Calculated properties

Ti2CSn MAX phase in P63/mmc, no. 194, +1.6% biaxial strain in the (0001) plane by DFT-r2SCAN => volume 15.2 Å³/atom
La2TiFeS6 in Fm-3m by SevenNet-l3i5 (machine-learned potential) => volume 19.7 Å³/atom
ordered BaZr0.5Ti0.5O3 in P4mm, no. 99, +1% uniaxial strain along [100] by DFT (LDA) => calculated direct band gap 2.450 eV
bulk Janus 3R-MoSSe, -1% biaxial strain in the (0001) plane by PBE+D3(BJ) (remark: without LO-TO splitting) => highest Γ-point phonon frequency 438 cm-1 [observed: MoSSe (Janus 2H-type monolayer, P3m1): highest zone-centre phonon = 441 cm⁻¹ (monolayer, 298 K, Raman)]
Si3C2Ge in Imm2, -3% biaxial strain in the (001) plane by PET-OMat-S (machine-learned potential) => elastic strain energy 20.07 meV atom⁻¹, average of the two in-plane principal stresses (tension taken as positive) -8.211 GPa
HfNbSi4 in F222 by DFT-PBE => volume 15.4 Å³/atom
ordered Ge1.5Si1.5N4 in P-6, no. 174 by HSE06@PBE => calculated bandgap 4.76 eV
L10 NiPt, spins alternating (110) planes by DFT (LDA) => magnetic moment per atom 0.00 μB per atom [observed: Ni0.5Pt0.5 (alloy, Fm-3m): saturation moment per atom = 0.22 μB (average moment per atom)]